Computed values

1. Ag2Sc (I4/mmm), (100) slab, 7.1 Å film: GGA-PBE work function 3.6 eV
2. TiHfC2 (P4/mmm), (110) slab, 11.2 Å film: GGA-PBE work function 4.2 eV
3. Al2Ga3AsSb4 (Cm), (010) slab, 6.4 Å film: rev-vdW-DF2 work function 4.8 eV
4. VC, (001)-oriented slab, about 8 Å thick, with Ti for the outermost V: rev-vdW-DF2 work function 4.3 eV
5. Td-WTe2, nanosheet, 1 layer: optB86b-vdW work function 4.5 eV [experiment: WTe2 (Pmn21): work function 4.9 eV ((001) face, laser ARPES)]
6. CuGa2, (110)-oriented slab, about 10 Å thick: LDA work function 4.6 eV
7. CoFe3 (Cmmm), (010) slab, 7.9 Å film: GGA-PBEsol work function 5.0 eV
8. GeSSe, V_Ge (q = 0) defect in a sheet, under -1% of biaxial strain in its plane, 36-atom cell: GGA-PBEsol (remark: doubtful) work function 5.3 eV
9. Pd2GaSb (Pmn21), (100) surface, 5.6 Å film: r²SCAN work function 4.6 eV
10. delta′-Ti2N (I41/amd), (001) surface, 6.6 Å film: GGA-PBE work function 3.5 eV
11. Zr2CN (R-3m), (10-10) slab, 3.8 Å film: GGA-PBE work function 2.6 eV
12. RuHf, (110)-oriented slab, about 9 Å thick, with Al for the outermost Hf: GGA-PBEsol work function 4.7 eV